| compound | symmetry | theory | computed maximum gap around the Fermi energy [eV] | computed energy separation between the highest filled and lowest empty states [eV] | lab value |
|---|---|---|---|---|---|
| GaAlO3 | R-3 | PBE0@PBE | 6.625 | 6.625 | GaAlO3 (alloy, R-3c): band gap 6.45 eV (film, XPS energy-loss onset) |